DFT results

We ran r2SCAN on ruthenium monophosphide in F-43m and found that its atomic volume is 17.4 Å³ per atom. When YIrTe in F-43m is calculated with r2SCAN, the atomic volume is 23.2 Å³ per atom. We ran r2SCAN+rVV10 on orthorhombic zinc germanium dinitride in Pna21 and found that its atomic volume is 11.3 Å³ per atom. Measurements on ZnGeN2 (Pna21) find a volume of 11.40 Å³/atom (diffraction). When zinc tetraphosphide in P21/c is calculated with r2SCAN+rVV10, the atomic volume is 18.1 Å³ per atom. We ran r2SCAN on Nb2In7C in P-3m1 and found that its atomic volume is 21.8 Å³ per atom. We ran r2SCAN+rVV10 on SrPbI4 in P2/c and found that its atomic volume is 42.2 Å³ per atom. We ran r2SCAN on SnAs3 in R-3m and found that its atomic volume is 24.4 Å³ per atom. We ran r2SCAN+rVV10 on In2TeSe in P-6m2 and found that its atomic volume is 32.5 Å³ per atom. When Ni2Po2F in R-3m is calculated with r2SCAN, the atomic volume is 18.6 Å³ per atom. When Li2MgSn2 in I4/mmm is calculated with PBE, the atomic volume is 20.9 Å³ per atom. When Zn2NCl in P21 is calculated with r2SCAN, the atomic volume is 16.9 Å³ per atom. We ran r2SCAN+rVV10 on SrLuCuTe3 in Cmcm and found that its atomic volume is 28.6 Å³ per atom. When YNb7Zn2 in P4/mmm is calculated with r2SCAN, the atomic volume is 18.4 Å³ per atom. We ran rev-vdW-DF2 on RbAsCl6 in R-3 and found that its atomic volume is 26.2 Å³ per atom. We ran r2SCAN on YCu2Al in Fm-3m and found that its atomic volume is 16.6 Å³ per atom. We ran r2SCAN on Ce2AsON in I-4m2 and found that its atomic volume is 18.4 Å³ per atom.